Simulation summary

compound; space group; system; method; remark; result; experimental value
orthorhombic germanium(II) sulfide; Pnma; -; r2SCAN+rVV10; -; calculated E_gap 1.29 eV; band gap 1.56 eV (orthorhombic layered alpha-GeS, 300 K, optical absorption)
Ag2MgGeSe4; I-4; (1 0 1) surface; r2SCAN+rVV10; may be polar; specific surface energy 0.51 J/m²; -
Cr8Hf7MoF48; I4/mmm; -; r2SCAN+U; the magnetic order is undecided; magnetic moment per atom 0.05 Bohr magnetons per atom; -
ScNiGa; Pnma; -; DFT-r2SCAN; -; atomic volume 15.5 Å^3/atom; -
In2V2O7; Fd-3m; -; r2SCAN+U; -; "mass per unit volume 6.18 g/cc; decomposition energy ΔE_d (compound minus competing phases) 69 meV atom⁻¹"; -
HfRuGe2; Pbam; -; DFT-PBEsol; -; atomic volume 15.8 Å^3/atom; -
chalcopyrite MgSnP2; -; (1 0 2) surface; DFT-r2SCAN; -; specific surface energy 0.82 J/m²; -
Dy3Sb2Se; Immm; (103) surface; r2SCAN+rVV10; -; specific surface energy 0.74 J/m²; -
Cd3BeS4; I-42m; -; DFT-r2SCAN; -; "mass per unit volume 4.47 g/cc; decomposition energy ΔE_d (compound minus competing phases) 32 meV atom⁻¹; energy of cohesion 3.23 eV/atom"; -
Ta5W; C2/m; (1 1 -2) surface; r2SCAN+rVV10; -; specific surface energy 3.02 J/m²; -
larsenite (PbZnSiO4); -; -; DFT-r2SCAN; -; atomic volume 14.1 Å^3/atom; volume 14.13 Å³/atom (diffraction)
BaCu2O2; I41/amd; (110) surface; r2SCAN+rVV10; -; specific surface energy 0.97 J/m²; -
η-carbide Nb3Cr3C; -; (1 1 0) surface, spin-restricted; DFT-r2SCAN; -; specific surface energy 3.08 J/m²; -
NaZr3Te6; P-3m1; -; r2SCAN+rVV10; -; bulk modulus B 33 GPa; -
Cu4TiS4; I-42m; -; r2SCAN+rVV10; -; calculated E_gap 1.57 eV; -
Sr4Al6O13; I-43m; -; DFT-r2SCAN; -; "mass per unit volume 3.21 g/cc; decomposition energy ΔE_d (compound minus competing phases) 40 meV atom⁻¹; energy of cohesion 6.12 eV/atom"; -
Hf2SnN MAX phase; P63/mmc; (10-10) surface; DFT-PBEsol; -; specific surface energy 1.43 J/m²; -
SmTiGe; P4/nmm; -; DFT-r2SCAN; -; "Wulff shape elongation 1; Wulff shape flatness 1.88; surface area fraction of the dominant form on the equilibrium crystal shape 44.5 %; average surface energy of the equilibrium crystal shape 1.04 J/m²; formation energy of a 5 nm nanoparticle -0.576 eV/atom; sphericity (Wulff construction) 0.85"; -
Cu2MgSiSe3S; Pmn21; -; DFT-HSE06; -; calculated E_gap 2.42 eV; -
NbW7; P4/mmm; -; DFT-r2SCAN; -; formation enthalpy -0.04 eV/atom; -
Bi7NbSb24S48; Cm; -; r2SCAN+rVV10; -; "mass per unit volume 5.06 g/cc; decomposition energy ΔE_d (compound minus competing phases) 42 meV atom⁻¹; energy of cohesion 3.33 eV/atom; density of states at the Fermi level 0.06 per eV per atom"; -
magnesium zirconium trioxide (MgZrO3); R3c; carriers: electrons; HSE06 with spin-orbit coupling where it matters, over all directions; -; conduction-band effective mass 1.99 m_0; -
LiBa2ScO4; P4/mmm; -; DFT-r2SCAN; -; formation enthalpy -2.92 eV/atom; -
Sr3Zn2Bi4; C2/m; -; r2SCAN+rVV10; -; magnetic moment per atom 0.00 Bohr magnetons per atom; -
MAX-phase Ti2GaN; -; -; DFT-r2SCAN; -; formation enthalpy -1.33 eV/atom; -
NaCl-type ytterbium(II) oxide; -; spin-restricted; r2SCAN0; -; calculated E_gap 1.69 eV; YbO (Fm-3m): band gap 0.25 eV (film, optical absorption)
orthorhombic lanthanum orthotantalate; -; -; DFT-HSE06; -; calculated E_g (direct) 5.02 eV; -
InB15As8P8; C2; -; r2SCANh; -; "calculated E_g (with SOC) 1.22 eV; mass per unit volume 4.38 g/cc; decomposition energy ΔE_d (compound minus competing phases) 144 meV atom⁻¹"; -
ThPdGa5; P4/mmm; -; DFT-r2SCAN; -; bulk modulus B 95 GPa; -
Y4ScPd2Cd; I4/mcm; -; DFT-r2SCAN; -; "highest magnetic moment on any atom 0.23 μ_B; saturation magnetisation μ_0M_s 0.06 T; Fermi-level spin polarization magnitude 3 %"; -
Ba2CaMoO6; Fm-3m; (100) surface; HSE06, as a correction to r2SCAN+rVV10; edges about 0.4 eV deeper on a face of like energy; "HSE06 ionization potential 5.86 eV; EA (HSE06) 2.38 eV"; -
ScAlB3; R-3m; -; DFT-r2SCAN; -; calculated E_gap 0.00 eV; -